Calculated properties

When niobium trisulfide (NbS3) (Cmcm, No. 63) is calculated with DFT-r2SCAN, the density of states within about 0.2 eV of the Fermi energy is 0.247 states/eV per atom.
As measured, unstrained Mo2B (I4/mcm) has a volume of 12.15 Å³/atom (diffraction). We ran DFT-PBEsol on tetragonal Mo2B (I4/mcm) (-1.5% biaxial strain in the (100) plane) and found that its volume is 11.8 Å^3/atom.
When NiAgCu12Ge2 (Imm2, No. 44) (biaxial ε∥ = -1.2%, (001) plane) is calculated with DFT-r2SCAN, the volume is 12.0 Å^3/atom.
We ran DFT-HSE06 on KTlI2 (R-3m) (at 2 GPa) and found that its relative volume change is -11.27 %.
When ordered Hf3Te0.75S0.25 (P1, No. 1) (biaxial ε∥ = +2.4%, (001) plane) is calculated with DFT-r2SCAN (remark: doubtful), the strain energy is 16.69 meV/atom.
We ran MGGAC on BeHgCuS3 (Imm2, No. 44) and found that its density of states within about 0.2 eV of the Fermi energy is 0.379 states/eV per atom.
We ran PET-OMat-S (machine-learned potential) on kesterite-type copper zinc germanium sulfide and found that its volume is 19.0 Å^3/atom.
When AuPTe (Cm, No. 8) (+2.4% axial strain along [010] at fixed cross-section) is calculated with DFT-PBEsol, the average nearest-neighbor distance ⟨dNN⟩ is 2.498 Å, the minimum first-shell coordination distance d_min of Au is 2.474 Å and the distance from Au to its farthest first-shell neighbor is 3.140 Å.
We ran DD-RSH-CAM on Rb2CaMgSb2 (P-4m2, No. 115) (in the Rb2CaMgBi2 lattice) and found that its calculated direct band gap is 1.779 eV.
When K2TiN2 (P-3m1) (+2.4% biaxial strain in the (0001) plane) is calculated with DFT-r2SCAN, the volume is 19.3 Å^3/atom.
We ran DFT (LDA) on C16H4F6P2Te2 (P-1, No. 2) and found that its hole effective mass mh* harmonically averaged over directions is 1.542 m_0.
When ordered In0.25Al0.75P (Amm2, No. 38) (biaxial ε∥ = -1%, (100) plane) is calculated with WC, the strain energy is 2.150 meV/atom and the average in-plane stress (tensile positive) is -1.584 GPa.